Formula	Symmetry	System	Functional	Remark	Computed Eg [eV]	measured
V₄GaSn	P4/mmm, No. 123	lattice parameters set to V₄GaGe values	DFT-PBEsol	-	0.00	-
Pb2Si3C4Ge	I-4m2	-	hybrid DFT (HSE06)	-	0.00	-
ordered In₀.₂₅Ga₀.₇₅P	Amm2, No. 38	-	optB88-vdW	-	0.94	-
K₅AgO₂S	P4/mmm, No. 123	-	DD-RSH-CAM	-	4.63	-
TiAu2Zn	Fm-3m	-	DFT (r2SCAN)	-	0.00	-
La2O2Se	P-3m1	at 2 GPa	DFT (LDA)	-	2.31	-
CrFe₄	I4/mmm, No. 139	-	PBEsol+DMFT	-	0.00	-
Ag₃PS₄	I4̄2m, No. 121	-	DFT (LDA)	-	0.78	Ag3PS4 (Pmn21): band gap 2.43 eV (powder, diffuse reflectance)
α-As2Te3	C2/m	-	rVV10	-	0.31	band gap 1.0 eV (monoclinic, 0 K)
ZrTe2S6	C2/m	-	PBE0+SOC	-	1.94	-
Al₃BP₃Sb	P3m1, No. 156	6 GPa	TM	-	0.00	-
Sc₄YAlN₆	Amm2, No. 38	-	hybrid DFT (HSE06)	-	1.19	-
La₂NiGe₃	Pmm2, No. 25	-	hybrid DFT (HSE06)	-	0.00	La2NiGe3 (AlB2-derived hexagonal, P6/mmm): band gap 0 eV (a metal, no gap)
Zn₆SSe₂Te₃	P3m1, No. 156	-	WC	-	0.56	-
ScNiAs	F4̄3m, No. 216	under biaxial strain of -1% in the (001) plane	r2SCAN0	-	1.38	-
HfTeH₂	R3̄m, No. 166	-	optB88-vdW	doubtful: the gap is so narrow that the bands may be crossed or inverted	0.12	-